Computed values

According to PBEsol, V2WTi2C5 (R-3m) has an average volume per atom of 9 Å^3/atom. At the CHGNet 0.3.0+D3(BJ) (machine-learned potential) level, KLiBi2O6 (R32) (-1% uniaxial strain along [1-100]) shows an average volume per atom of 14 Å^3/atom. At the PBEsol level, LaSe (lanthanum selenide) (Fm-3m) (in the LaTe lattice) (remark: without LO-TO splitting) shows a highest-frequency Γ mode without LO–TO splitting of 129 cm-1. According to PBEsol, Li6AsO5Cl (F-43m) (+2.25% biaxial strain in the (001) plane) has a ρ_calc of 2.548 g cm⁻³, a mean nearest-neighbour distance of 1.938 Å, a shortest center-to-vertex distance in the Li coordination polyhedron of 1.950 Å, a distance from Li to its farthest first-shell neighbor of 1.985 Å and an out-of-plane strain ε⊥ for the (001) orientation of -2.051 %. According to PET-OMat-S (machine-learned potential), NbSSe (P3m1) (remark: doubtful: it includes the strain energy of another functional's geometry) has a ΔEf of -0.9 eV/atom. According to r2SCAN+rVV10, CdSSe2Sn2 (P3m1) has a C44 of 29.55 GPa, a Hill-averaged Poisson ratio of 0.317, a polycrystalline longitudinal sound velocity of 3.926 km s⁻¹, a transverse elastic wave velocity in the polycrystal of 2.031 km s⁻¹ and a θD from the mean sound velocity of 232.8 K. At the PBE level, Mn3NiN (Pm-3m) shows a density of states within about 0.2 eV of the Fermi energy of 0.785 states/eV per atom, a spin polarization P close to the Fermi level of 0.43 % and a highest spin moment of any atom of 2.747 μ_B. According to PBEsol, CGeSn2 (P-4m2) (remark: without LO-TO splitting) has a highest-frequency Γ mode without LO–TO splitting of 475 cm-1. According to PBEsol, KLaCrO3 (potassium lanthanum chromium oxide) (C2) ((001) plane strained biaxially by +0.8%) has an a of 5.309 Å, a unit-cell parameter b of 12.48 Å, a lattice parameter c of 3.568 Å, a ρ_calc of 5.272 g cm⁻³, a mean nearest-neighbour distance of 2.109 Å and a shortest center-to-vertex distance in the Cr coordination polyhedron of 1.927 Å. According to rigid-ion Morse (force field), GeO4Zr (P4/nbm) has a GH of 94.48 GPa, a polycrystalline Young's modulus (Hill) of 253.0 GPa, a Hill-averaged Poisson ratio of 0.339, a polycrystalline longitudinal sound velocity of 7.989 km s⁻¹, a transverse elastic wave velocity in the polycrystal of 3.944 km s⁻¹ and a θD from the mean sound velocity of 604.2 K. According to GFN1-xTB (tight binding), GeSi (Pmma) ((100) plane strained biaxially by -2%) has a strain-induced change in total energy of 8.604 meV/atom and a mean in-plane stress σ∥ (positive = tensile) of -2.952 GPa. According to SevenNet-l3i5 (machine-learned potential), AgLaTiO4 (silver lanthanum titanium oxide) (I4mm) (remark: without LO-TO splitting) has a highest-frequency Γ mode without LO–TO splitting of 671 cm-1. According to PBEsol, C3Si5 (P-43m) has a lowest optical-branch frequency at the BZ center (negative for an imaginary mode) of 239.2 cm-1. According to PBEsol, Y2InGaO6 (yttrium indium gallium oxide) (P-6m2) (P = 8 GPa) has an a of 3.539 Å, a lattice parameter c of 11.61 Å, a ρ_calc of 6.046 g cm⁻³, a mean nearest-neighbour distance of 2.029 Å, a shortest center-to-vertex distance in the In coordination polyhedron of 2.043 Å and a distance from In to its farthest first-shell neighbor of 2.086 Å. According to PET-OMAD-S+D3(BJ) (machine-learned potential), low quartz (O2Si) ((0001) plane strained biaxially by +1%) has a strain-induced change in total energy of 0.618 meV/atom and a mean in-plane stress σ∥ (positive = tensile) of 0.794 GPa. According to PBE+D3(BJ), VPtS4 (P2/m) (on the lattice of TaPtS4) has a theoretical band gap Eg of 0.0 eV. According to PBEsol, YInN2 (P3m1) has a bulk modulus of 112 GPa. According to GW (G₀W₀@PBEsol), WMoO4 (tungsten molybdenum oxide) (P-6m2) (under uniaxial strain of +0.5% in the [1-100] direction) has a theoretical band gap Eg of 1.2 eV. According to PBE, the Pt-Co-Ni-Al compound PtCoNiAl (P4mm) has an intraband plasma energy for polarisation parallel to the c axis of 4.263 eV, a bulk resistivity × MFP, directional mean of 10.22 10⁻¹⁶ Ω m², a (ρλ)_ab of 9.391 10⁻¹⁶ Ω m² and a product of resistivity and electron mean free path along the c direction of 12.42 10⁻¹⁶ Ω m². At the PBEsol level, a nanosheet of S5TeW3 (biaxially strained in plane by -0.75%) (remark: doubtful) shows an IP of 5.1 eV. According to LDA, RuPdNiSi6 (ruthenium palladium nickel silicide) (P3m1) has a density of states within about 0.2 eV of the Fermi energy of 0.251 states/eV per atom. At the revPBE level, a nanosheet of GeSSe (in the SnSSe lattice) shows a theoretical band gap Eg of 0.4 eV. According to PBE, Mn4Zr2Si5 (manganese zirconium silicide) (Ibam) has a highest spin moment of any atom of 1.970 μ_B. At the PBEsol level, ferroelectric LiO3Ta (R3c) ((11-20) plane strained biaxially by +1.2%) shows an average volume per atom of 11 Å^3/atom. In experiments on unstrained LiO3Ta (R3c), the volume is 10.56 Å³/atom (diffraction).